Calculated properties

r²SCAN gives Hf5Ta2W2C9 in P-3m1, #164 a modulus of elasticity in shear of 216 GPa and a tensile modulus of 523 GPa.
r²SCANh predicts that NiAl3V4O16 in P-1, #2 (remark: the magnetic order is undecided) has a largest atom-resolved magnetic moment of 0.91 Bohr magnetons, a magnetisation μ_0M of 0.00 T and a lowest energy among non-FM spin configurations, referenced to FM of 0.0 meV per magnetic atom.
r²SCAN gives SrIr3Ge3 in I4/mmm, #139 a modulus of elasticity in shear of 50 GPa and a tensile modulus of 129 GPa.
r²SCAN+rVV10 predicts that (CH4)12(CSe2) in C2, #5 has an atomic volume of 9.9 A^3/atom.
Experiment gives KAgO (I4/mmm) a volume of 22.40 Å³/atom (diffraction). HSE gives KAgO in I4/mmm an atomic volume of 22.6 A^3/atom.
r²SCAN gives the (001) Cu6AgAu5 surface in C2/m, #12 a work function of 4.90 eV.
r²SCAN+rVV10 gives AgCuAl2O4 in R-3m, #166 an atomic volume of 10.4 A^3/atom.
r²SCAN+rVV10 predicts that the (11-20) B14As3P11 surface in R3m, #160 has a γ_surf of 2.04 J m-2.
PET-MAD, by classical dynamics predicts that Cu6SeS2 in P41212, #92 (element: Cu, temperature: 600, vacancies: 0) has a log10 of the Cu tracer diffusivity D* (or its upper limit) from 600 K MD simulations of the pristine crystal with a universal ML force field of -4.85 cm²/s, a log10 of the Cu-ion conductivity (or its upper bound) at 600 K in the defect-free crystal from MD with a universal machine-learning potential of 0.53 S/cm and a universal-potential MD activation energy Q for copper diffusion in the ideal crystal of 0.16 eV.
r²SCAN+rVV10 gives the (100) SrSnSe2 surface in Fd-3m, #227 a γ_surf of 0.37 J m-2.
r²SCAN+D4 predicts that Te4O9 in R-3, #148 has a B_0 of 49 GPa.
r²SCAN gives Nb3Pd in Pm-3n, #223 (element: Pd) an E_surf for the lowest-energy termination of the most easily formed face of 1.80 J m-2, a work function of the most stable termination of the lowest-energy surface of 4.44 eV and a palladium share of the lowest-energy facet viewed down the surface normal of 80 %.
r²SCAN gives Nb2FeAl3 in P4332 a root-mean-square band velocity at E_F of 1.06 10⁵ m/s, a ħω_p,a of 1.02 eV, an unscreened plasma frequency along b of 1.02 eV and a plasma energy along the c direction of 1.02 eV.
RPBE gives the (0001) Co18Ni14IrCu11 surface in R3m, #160 an E_ad of C using RPBE of 4.18 eV.
r²SCAN gives the (100) Zr3SbO8 surface in P1, #1 a γ_surf of 0.07 J m-2.
r²SCAN predicts that Zn4PS2Br in Pc, #7 has an atomic volume of 21.3 A^3/atom.
r²SCAN+rVV10 gives TlSrBr2Cl in Cmcm, #63 a B_0 of 24 GPa.
r²SCANh predicts that Zn16GaGe8Si8As31 in P1, #1 has a ΔE_f of -0.24 eV per atom.
HSE predicts that Mg2CdN2 in P-3m1, #164 has a computed band gap E_g of 1.49 eV.
r²SCAN predicts that the (0001) HfSn2S6 surface in P-31m, #162 has an ionisation energy of 7.18 eV.
HSE gives Al3AsP2 in Cmc21 a computed minimum direct band gap of 2.85 eV and a computed band gap with SOC of 2.51 eV.
DD-r²SCANH with spin-orbit coupling gives SbAsSeS2 in P21, #4 a DD-r2SCANH minimum direct gap minus fundamental gap of 0.14 eV.
r²SCAN predicts that the (21-34) La3IrO6 surface in R-3, #148 has a γ_surf of 1.05 J m-2.
r²SCAN+rVV10 gives Ag5Hf2F13 in P1, #1 a B_0 of 42 GPa.
r²SCAN predicts that CsBC7 in Pmmm, #47 has an atomic volume of 14.8 A^3/atom.
r²SCAN predicts that Nb4N5 in P-4m2, #115 has a magnetic moment of 0.00 μ_B/atom.
r²SCAN+U gives Zn15Ni13Co2O30(OH)2 in Cm, #8 a crystal density of 6.59 g/cm3 and an energy relative to competing phases of 90 meV atom⁻¹.
r²SCAN gives IrTa8Si16N32 in Amm2, #38 an atomic volume of 11.3 A^3/atom.
r²SCAN predicts that AcCuSe2 in P21/c, #14 has a ΔE_f of -1.54 eV per atom.
r²SCAN predicts that Tc2Ga3Si in P4mm, #99 has a B_0 of 183 GPa.
r²SCAN gives the (100) C15 LaNi2 surface (NSP calculation) a γ_surf of 1.07 J m-2.
HSE predicts that Ra2LaSbO6 in Fm-3m, #225 has a computed band gap E_g of 5.47 eV.